First-principles data

Task: estimate the HSE06+D3(BJ) result for ordered In0.75Ga0.25Se0.75S0.25 (space group Cm) (under 2 GPa).
Answer: frequency of the lowest Γ-point optical mode (negative values denote imaginary frequencies) 45.70 cm⁻¹

Task: estimate the PET-OMat-S (machine-learned potential) result for BiGaSO6 (space group P312).
Answer: arithmetic mean of the Voigt and Reuss shear moduli 69.79 GPa, Hill Young's modulus EH 181.9 GPa, elastic stiffness c11 289.3 GPa, elastic stiffness c12 133.2 GPa, elastic stiffness c13 90.94 GPa and elastic stiffness c33 209.4 GPa

Task: estimate the SevenNet-0 (machine-learned potential) result for VPd3 (space group Pm-3m) (remark: not the ground state).
Answer: vL (polycrystal) 4.769 km s⁻¹, shear sound speed (polycrystalline) 2.348 km s⁻¹ and ΘD (elastic) 319.2 K
In the lab, VPd3 (I4/mmm) shows a longitudinal speed of sound of 5.14 km/s (by ultrasonic measurement, on a polycrystal) and a transverse speed of sound of 2.66 km/s (by ultrasonic measurement, on a polycrystal).

Q: What does DFT-r2SCAN give for TiVN (space group P4/nmm)?
A: The room-temperature resistivity is 16.2 uOhm cm.